Relaxed structures from a DFT study of Fe on Ga's site in Ga2O3 (C2/m)

They can include metastable forms and reference structures, such as a clean host or a free molecule. Learned potentials proposed many of the starting structures, and made any amorphous part.

A periodic cell (FeGa31O48, charge +1, net moment 4 μB), relaxed in HSE06:
80
Lattice="7.5168 1.5199 -5.6385 -6.1282 7.5993 -0.0024 4.7396 7.5993 5.6432" pbc="T T T"
O 3.439 6.081 -5.288
Ga 5.318 3.025 -4.602
Ga 5.315 6.046 -4.622
O 7.241 3.025 -4.277
O 1.115 7.607 -4.274
Ga 8.215 4.551 -3.981
Ga 2.094 6.08 -3.985
Ga 2.082 9.116 -3.929
O 4.975 1.512 -3.442
O 4.975 4.55 -3.448
O 4.994 7.612 -3.448
O 2.56 3.059 -2.219
O 2.552 6.095 -2.207
O 8.64 7.605 -2.218
O 2.559 9.123 -2.175
O 2.546 12.156 -2.211
Ga 5.422 4.557 -1.67
Ga -0.683 6.079 -1.677
Ga -0.691 9.115 -1.674
Ga 5.429 7.596 -1.636
Ga 5.426 10.638 -1.636
O 0.298 4.559 -1.372
O 6.412 6.076 -1.383
O 0.29 7.6 -1.355
O 6.41 9.117 -1.376
O 0.284 10.638 -1.376
O 6.416 12.156 -1.383
Ga 2.223 1.554 -1.084
Ga 2.205 4.576 -1.058
Ga 8.328 6.077 -1.05
Ga 2.2 7.601 -1.033
Ga 8.326 9.11 -1.038
Ga 2.194 10.649 -1.034
O 4.081 4.571 -0.363
O -2.038 6.078 -0.377
O 4.084 7.6 -0.35
O -2.043 9.11 -0.37
O 10.22 9.114 -0.367
O 4.081 10.634 -0.353
O 4.088 13.685 -0.368
O 2.047 3.034 0.359
O 2.015 6.096 0.373
O 8.163 7.597 0.36
O 2.014 9.105 0.381
O 8.168 10.636 0.351
O 2.037 12.155 0.356
O -3.982 7.595 0.468
Ga -2.211 10.669 1.031
Ga 3.927 12.159 1.05
Ga 3.931 15.196 1.035
Ga 3.924 6.091 1.059
Fe -2.219 7.596 1.059
Ga 3.924 9.119 1.063
O -0.304 4.546 1.356
O 5.839 6.083 1.379
O -0.404 7.594 1.36
O 5.843 9.121 1.38
O -0.312 10.642 1.357
O 5.842 12.166 1.364
Ga 6.827 10.645 1.649
Ga 0.692 12.158 1.644
Ga 0.675 6.058 1.656
Ga 6.829 7.601 1.669
Ga 0.67 9.132 1.656
O 3.582 4.569 2.209
O 3.595 7.602 2.219
O -2.525 9.102 2.194
O 3.593 10.638 2.21
O 3.588 13.682 2.199
O 1.126 9.094 3.417
O 1.162 12.13 3.417
O 1.143 15.195 3.459
Ga 4.059 7.598 3.99
Ga 4.059 10.632 3.98
Ga -2.081 12.164 3.982
O 5.056 9.113 4.295
O -1.076 13.679 4.291
Ga 0.813 10.616 4.582
Ga 0.834 13.636 4.553
O 2.704 10.624 5.265

A periodic cell (FeGa31O48, charge +3, net moment 2 μB), relaxed in DD-RSH-CAM with forces of up to 0.16 eV/Å left:
80
Lattice="7.5168 1.5199 -5.6385 -6.1282 7.5993 -0.0024 4.7396 7.5993 5.6432" pbc="T T T"
O 3.46 6.106 -5.271
Ga 5.349 5.941 -4.747
Ga 5.339 2.997 -4.627
O 7.231 3.055 -4.317
O 1.098 7.607 -4.292
Ga 8.196 4.573 -3.99
Ga 2.073 6.097 -4.012
Ga 2.047 9.132 -3.988
O 4.985 1.503 -3.47
O 4.986 4.539 -3.497
O 5.063 7.605 -3.335
O 2.53 3.057 -2.182
O 2.526 6.124 -2.231
O 8.633 7.589 -2.205
O 2.524 9.128 -2.213
O 2.548 12.139 -2.229
Ga 5.431 4.568 -1.729
Ga -0.683 6.066 -1.703
Ga -0.693 9.133 -1.712
O 0.299 4.564 -1.369
O 6.437 6.059 -1.386
Ga 5.485 7.577 -1.44
Ga 5.474 10.647 -1.446
O 0.263 10.651 -1.395
O 6.423 12.168 -1.375
O 0.24 7.603 -1.343
O 6.415 9.115 -1.169
Ga 2.193 4.616 -1.067
Ga 8.357 6.053 -1.06
Ga 2.151 7.61 -1.067
Ga 8.385 9.101 -1.057
Ga 2.155 10.655 -1.068
Ga 2.186 1.543 -1.028
O 4.086 4.618 -0.422
O -2.035 6.029 -0.385
O 10.234 9.116 -0.383
O -2.035 9.163 -0.378
O 4.094 13.649 -0.388
O 4.056 7.636 -0.318
O 4.051 10.605 -0.326
O 8.199 10.647 0.339
O 2.031 12.129 0.35
O 2.064 3.037 0.39
O 2.033 6.101 0.356
O -4.075 7.615 0.408
O 8.204 7.584 0.356
O 1.958 9.111 0.35
Fe -2.163 7.593 0.823
Ga -2.184 10.797 0.901
Ga 3.746 9.13 1.044
Ga 3.922 12.159 1.041
Ga 3.956 15.18 1.014
Ga 3.929 6.135 1.063
O 5.865 6.094 1.349
O 5.863 12.155 1.35
O -0.323 4.575 1.372
O -0.348 7.571 1.447
O 5.953 9.116 1.371
O -0.353 10.617 1.37
Ga 0.67 12.133 1.626
Ga 0.71 6.069 1.655
Ga 6.983 7.485 1.713
Ga 0.64 9.105 1.652
Ga 6.971 10.753 1.69
O 3.625 4.598 2.167
O 3.635 7.642 2.209
O 3.647 10.627 2.187
O 3.601 13.671 2.18
O -2.45 9.104 2.293
O 1.091 9.092 3.415
O 1.11 12.141 3.407
O 1.154 15.192 3.487
Ga -2.088 12.161 3.948
Ga 4.071 7.6 3.985
Ga 4.087 10.637 3.953
O 5.068 9.119 4.206
O -1.103 13.671 4.262
Ga 0.82 10.618 4.538
Ga 0.777 13.63 4.578
O 2.71 10.612 5.204

A periodic cell (FeGa31O48, charge +2, net moment 3 μB), relaxed in DD-RSH-CAM with forces of up to 0.16 eV/Å left:
80
Lattice="7.5168 1.5199 -5.6385 -6.1282 7.5993 -0.0024 4.7396 7.5993 5.6432" pbc="T T T"
O 3.455 6.107 -5.259
Ga 5.346 5.945 -4.732
Ga 5.306 2.998 -4.61
O 7.213 3.046 -4.281
O 1.084 7.595 -4.28
Ga 8.192 4.563 -3.979
Ga 2.063 6.075 -4.002
Ga 2.037 9.12 -3.981
O 4.983 1.502 -3.45
O 5.002 4.543 -3.48
O 5.065 7.589 -3.355
O 2.506 3.053 -2.194
O 2.52 6.119 -2.222
O 8.645 7.583 -2.198
O 2.536 9.122 -2.21
O 2.539 12.137 -2.215
Ga 5.44 4.558 -1.713
Ga -0.671 6.069 -1.694
Ga -0.682 9.13 -1.698
Ga 5.481 10.641 -1.452
O 0.296 4.56 -1.354
O 6.436 6.057 -1.38
Ga 5.491 7.581 -1.442
O 6.435 9.113 -1.366
O 0.277 10.644 -1.375
O 6.417 12.171 -1.368
O 0.259 7.604 -1.338
Ga 2.17 1.544 -1.054
Ga 2.198 4.598 -1.08
Ga 8.348 6.058 -1.04
Ga 2.178 7.615 -1.039
Ga 8.361 9.102 -1.042
Ga 2.18 10.64 -1.038
O 4.086 4.593 -0.421
O -2.032 6.034 -0.387
O 10.214 9.114 -0.362
O -2.037 9.159 -0.384
O 4.082 13.658 -0.377
O 4.068 7.608 -0.322
O 4.064 10.626 -0.329
O 2.063 3.024 0.4
O 2.039 6.089 0.362
O -4.072 7.6 0.424
O 8.166 7.592 0.37
O 2.027 9.113 0.366
O 8.165 10.642 0.354
O 2.028 12.138 0.363
Fe -2.152 7.594 0.828
Ga -2.177 10.781 0.91
Ga 3.921 15.182 1.031
Ga 3.919 6.127 1.078
Ga 3.912 9.127 1.092
Ga 3.915 12.159 1.056
O -0.319 4.576 1.379
O 5.84 6.095 1.358
O -0.317 7.588 1.413
O 5.85 9.115 1.365
O -0.33 10.617 1.374
O 5.84 12.148 1.357
Ga 0.67 12.156 1.643
Ga 0.716 6.072 1.665
Ga 6.841 7.6 1.689
Ga 0.699 9.116 1.656
Ga 6.834 10.637 1.667
O 3.623 4.581 2.178
O 3.596 7.618 2.231
O 3.607 10.645 2.21
O 3.606 13.673 2.195
O -2.452 9.122 2.277
O 1.108 9.101 3.429
O 1.098 12.144 3.425
O 1.123 15.195 3.478
Ga 4.05 7.6 4
Ga 4.074 10.636 3.964
Ga -2.1 12.161 3.961
O 5.028 9.117 4.288
O -1.117 13.671 4.278
Ga 0.809 10.615 4.563
Ga 0.772 13.645 4.572
O 2.699 10.618 5.223

A periodic cell (FeGa31O48, charge +1, net moment 2 μB), relaxed in DD-RSH-CAM with forces of up to 0.16 eV/Å left:
80
Lattice="7.5168 1.5199 -5.6385 -6.1282 7.5993 -0.0024 4.7396 7.5993 5.6432" pbc="T T T"
O 3.443 6.097 -5.274
Ga 5.324 3.035 -4.605
Ga 5.324 6.063 -4.621
O 7.243 3.028 -4.278
O 1.118 7.608 -4.278
Ga 8.206 4.555 -3.981
Ga 2.084 6.081 -3.983
Ga 2.087 9.118 -3.944
O 5.052 7.682 -3.489
O 5.008 1.518 -3.437
O 5.012 4.568 -3.447
O 2.52 3.041 -2.199
O 2.517 6.086 -2.202
O 8.61 7.606 -2.213
O 2.513 9.125 -2.178
O 2.502 12.156 -2.204
Ga 5.424 4.562 -1.662
Ga -0.677 6.086 -1.667
Ga 5.432 7.619 -1.657
Ga -0.683 9.11 -1.667
Ga 5.43 10.616 -1.653
O 0.283 4.561 -1.361
O 6.395 6.09 -1.395
O 0.292 7.599 -1.36
O 6.416 9.117 -1.358
O 0.268 10.639 -1.362
O 6.4 12.144 -1.393
Ga 2.189 1.537 -1.054
Ga 2.195 4.567 -1.044
Ga 8.315 6.082 -1.04
Ga 2.2 7.6 -1.03
Ga 8.323 9.112 -1.029
Ga 2.184 10.646 -1.027
O 4.075 4.554 -0.368
O 4.083 7.598 -0.371
O 10.209 9.118 -0.37
O 4.079 10.632 -0.373
O 4.079 13.683 -0.37
O -2.033 6.134 -0.336
O -2.034 9.061 -0.334
O 2.054 3.016 0.375
O 2.03 6.086 0.377
O -3.99 7.596 0.447
O 8.17 7.595 0.373
O 2.027 9.106 0.383
O 8.176 10.645 0.365
O 2.041 12.158 0.367
Ga 3.934 6.077 1.049
Fe -2.183 7.599 0.982
Ga 3.935 9.116 1.049
Ga -2.194 10.649 1.028
Ga 3.936 12.16 1.039
Ga 3.936 15.2 1.034
O -0.37 7.595 1.333
O -0.295 4.551 1.353
O 5.846 6.077 1.373
O 5.85 9.119 1.378
O -0.298 10.642 1.364
O 5.851 12.162 1.362
Ga 0.673 6.066 1.652
Ga 6.824 7.598 1.669
Ga 0.67 9.125 1.653
Ga 6.827 10.64 1.657
Ga 0.695 12.157 1.656
O 3.617 4.546 2.205
O 3.63 7.594 2.204
O -2.467 9.031 2.155
O 3.63 10.639 2.199
O 3.627 13.682 2.204
O 1.096 9.1 3.425
O 1.127 12.151 3.44
O 1.106 15.195 3.465
Ga 4.045 7.596 3.984
Ga 4.051 10.635 3.977
Ga -2.088 12.156 3.985
O 5.029 9.113 4.293
O -1.102 13.676 4.289
Ga 0.802 10.622 4.591
Ga 0.799 13.655 4.585
O 2.694 10.642 5.26

A periodic cell (FeGa31O48, charge +1, net moment 4 μB), relaxed in DD-RSH-CAM with forces of up to 0.22 eV/Å left:
80
Lattice="7.5168 1.5199 -5.6385 -6.1282 7.5993 -0.0024 4.7396 7.5993 5.6432" pbc="T T T"
O 3.44 6.081 -5.298
Ga 5.294 3.042 -4.608
Ga 5.32 6.059 -4.608
O 7.194 3.065 -4.269
O 1.074 7.582 -4.271
Ga 8.213 4.562 -3.99
Ga 2.104 6.092 -3.989
Ga 1.886 9.126 -3.826
O 5.009 7.597 -3.455
O 5.026 1.514 -3.439
O 4.985 4.563 -3.448
O 2.529 3.094 -2.245
O 2.511 6.109 -2.203
O 8.644 7.587 -2.191
O 2.51 12.149 -2.212
O 2.501 9.123 -2.144
Ga 5.433 4.556 -1.673
Ga -0.678 6.081 -1.679
Ga 5.431 7.592 -1.658
Ga -0.704 9.119 -1.654
Ga 5.423 10.633 -1.666
O 0.294 4.567 -1.364
O 6.41 6.074 -1.371
O 0.278 7.606 -1.35
O 6.407 9.115 -1.388
O 0.279 10.633 -1.37
O 6.412 12.148 -1.385
Ga 2.215 1.62 -1.133
Ga 2.207 4.596 -1.051
Ga 8.324 6.069 -1.052
Ga 2.197 7.598 -0.997
Ga 8.323 9.103 -1.045
Ga 2.196 10.655 -1.012
O 4.089 4.557 -0.374
O -2.071 6.09 -0.408
O 4.095 7.598 -0.358
O -2.091 9.095 -0.396
O 10.222 9.114 -0.368
O 4.092 10.643 -0.366
O 4.081 13.679 -0.374
O 2.047 3.048 0.355
O 2.062 6.083 0.376
O 8.165 7.599 0.378
O 2.064 9.12 0.394
O 8.169 10.633 0.356
O 2.046 12.148 0.356
O -4.196 7.617 0.513
Ga 3.951 6.087 1.048
Fe -2.097 7.586 1.041
Ga -2.211 10.657 1.039
Ga 3.94 12.16 1.044
Ga 3.908 15.185 1.027
Ga 3.949 9.12 1.054
O -0.299 10.608 1.342
O 5.851 12.185 1.349
O -0.284 4.562 1.354
O 5.857 6.073 1.382
O -0.228 7.588 1.369
O 5.859 9.121 1.379
Ga 6.809 10.661 1.624
Ga 0.677 12.13 1.611
Ga 0.727 6.054 1.67
Ga 6.823 7.598 1.672
Ga 0.725 9.123 1.672
O 3.634 4.567 2.209
O 3.651 7.598 2.217
O -2.529 9.101 2.176
O 3.649 10.639 2.206
O 3.593 13.674 2.199
O 1.131 9.1 3.444
O 1.136 12.09 3.383
O 1.079 15.196 3.486
Ga 4.069 7.599 3.996
Ga 4.056 10.644 3.987
Ga -2.075 12.159 3.991
O 5.05 9.124 4.307
O -1.067 13.676 4.31
Ga 0.85 13.565 4.489
Ga 0.806 10.602 4.589
O 2.697 10.638 5.264
